DFT results

Calculations on NaYBi2O6 (sodium yttrium bismuth oxide) (R3) (using the NaScBi2O6 cell parameters) with PBEsol yield a lowest optical phonon at the zone centre (negative if imaginary) of 122.2 cm⁻¹.

With HSE06, we obtain for Ba2SbBr (P4/mmm) (on the lattice of Sr2SbBr) a density of states within about 0.2 eV of the Fermi level of 0.052 states/eV per atom.

Calculations on VO (vanadium oxide) (P4/nmm) with PBEsol (remark: without LO-TO splitting) yield a highest zone-center phonon frequency of 488 cm⁻¹.

Calculations on AlGa3BSb5 (R3m) with PET-MAD-S 1.6 (machine-learned potential) yield a shear modulus (Hill average) of 34.51 GPa, a Young's modulus (Hill average) of 85.80 GPa, an elastic constant C11 of 101.9 GPa, an elastic constant C12 of 32.40 GPa, an elastic constant C13 of 27.01 GPa and an elastic constant C33 of 125.4 GPa.

With PBEsol, we obtain for Hf3TiRh4P4 (hafnium titanium rhodium phosphide) (P-43m) (remark: doubtful) a mean electronic relative permittivity of 16.35 and a long-wavelength refractive index (mean over directions) of 4.044.

With PET-OMAD-S (machine-learned potential), we obtain for Ga3Al5As4P4 (R3m) a shear modulus (Hill average) of 39.76 GPa, a Young's modulus (Hill average) of 101.1 GPa, an elastic constant C11 of 135.4 GPa, an elastic constant C12 of 48.11 GPa, an elastic constant C13 of 38.45 GPa and an elastic constant C33 of 143.1 GPa.

Calculations on zinc-blende SiGe (F-43m) (+0.75% uniaxial strain along [110]) with r2SCAN yield a density of 3.908 g/cm³, a mean distance to the nearest neighbour of 2.401 Å, a shortest distance from Si to its first shell of neighbours of 2.401 Å, a longest distance from Si to its first shell of neighbours of 2.407 Å and a mean transverse strain of -0.139 %.

With MGGAC, we obtain for Al2BP2As (I-4m2) a hole mass (harmonic mean over directions) of 0.351 m_e.

Calculations on Sc3InN4 (scandium indium nitride) (Pm-3m) (uniaxially strained by -2% along [111]) with PBEsol yield an energy relative to the unstrained cell of 5.272 meV/atom and a uniaxial stress, positive in tension of -7.186 GPa.

With HSE06, we obtain for LaO2 (lanthanum oxide) (C2/m) a computed band gap of 5.3 eV.

Calculations on intermetallic Nb3In (Cmmm) with PBEsol yield a volume of 18 Å³ per atom. Experimentally, Nb3In (Pm-3n) has a volume of 18.64 Å³/atom (diffraction).

With PET-OMat-S (machine-learned potential), we obtain for Sn4S6SeTe (R3m) a lowest optical phonon at the zone centre (negative if imaginary) of 60.66 cm⁻¹.

With PBEsol, we obtain for GaAlP2 (Pmn21) a lowest optical phonon at the zone centre (negative if imaginary) of 80.87 cm⁻¹, a mean lattice thermal conductivity at 300 K of 41.16 W/(m K) and a mean lattice thermal conductivity at 300 K with a single isotope of each element of 42.04 W/(m K).

With r2SCAN, we obtain for PdPtAgGa (I4/mmm) (remark: without LO-TO splitting) a highest zone-center phonon frequency of 224 cm⁻¹.

With PBEsol, we obtain for intermetallic VNi (P4/nmm) a density of states within about 0.4 eV of the Fermi level of 0.948 states/eV per atom and a highest zone-centre vibration of the computed cell of 317.2 cm⁻¹.

Calculations on ZrVB4 (zirconium vanadium boride) (P6/mmm) with OFR2 yield a density of states within about 0.2 eV of the Fermi level of 0.318 states/eV per atom.

Calculations on InVO4 (Cmcm) with r2SCAN (remark: without LO-TO splitting) yield a highest zone-center phonon frequency of 949 cm⁻¹. Experiment gives it a highest zone-centre phonon of 918 cm⁻¹ (Raman).

Calculations on GeSb2S2Te2 (R3m) (strained +3.6% in shear between [11-20] and [0001]) with LDA yield a lowest optical phonon at the zone centre (negative if imaginary) of 32.84 cm⁻¹.

Calculations on BeCd2Te3 (beryllium cadmium telluride) (P3m1) ((0001) biaxial strain, ε = +1.2%) with PBEsol yield a volume of 30 Å³ per atom.

Calculations on In8N5P3 (P3m1) with PET-OMat-S (machine-learned potential) yield a lowest optical phonon at the zone centre (negative if imaginary) of 28.31 cm⁻¹.

Calculations on MgPb2I6 (magnesium lead iodide) (C2/m) (uniaxially strained by +1.5% along [010]) with HSE06+D3(BJ) yield a volume of 38 Å³ per atom.

With HSE06, we obtain for cubic Hf3N4 (I-43d) a lowest optical phonon at the zone centre (negative if imaginary) of 95.02 cm⁻¹.

With PBEsol, we obtain for Lu3GaAlN5 (I4mm) (on the lattice of Sc3GaAlN5) (remark: without LO-TO splitting) a highest zone-center phonon frequency of 831 cm⁻¹.

With PBEsol, we obtain for Be4SO3 (Amm2) ((001) biaxial strain, ε = +2%) an energy relative to the unstrained cell of 6.924 meV/atom and a mean in-plane stress, positive in tension of 6.111 GPa.

Calculations on AlHgSBr (P3m1) with r2SCAN yield a computed band gap of 1.9 eV.

Calculations on ZnAgAsSe4 (I-4) with PBEsol yield a bulk modulus of 40 GPa.

Calculations on PdSe2 (palladium selenide) (P2_1/c) with rVV10 (remark: without LO-TO splitting) yield a highest zone-center phonon frequency of 230 cm⁻¹. As measured, PdSe2 (orthorhombic puckered pentagonal layered, Pbca) has a highest zone-centre phonon of 271.5 cm⁻¹ (300 K, Raman).

With PBEsol, we obtain for Y2ZrN3 (yttrium zirconium nitride) (P-3m1) (pressurized to 4 GPa) a volume of 13 Å³ per atom.

With PBEsol, we obtain for intermetallic Pt2CuLi (Pmmm) a formation energy of -0.3 eV per atom.

With r2SCAN, we obtain for Zn2Ge2P3Sb (C2) (uniaxially strained by -1.2% along [010]) an energy relative to the unstrained cell of 0.846 meV/atom and a uniaxial stress, positive in tension of -1.027 GPa.

With PBEsol, we obtain for intermetallic NbRhPtZn (I-4m2) a formation energy of -0.6 eV per atom.

With EV93, we obtain for KRb3Pd2H4 (potassium rubidium palladium hydride) (Amm2) a mean electron effective mass of 0.39 electron masses.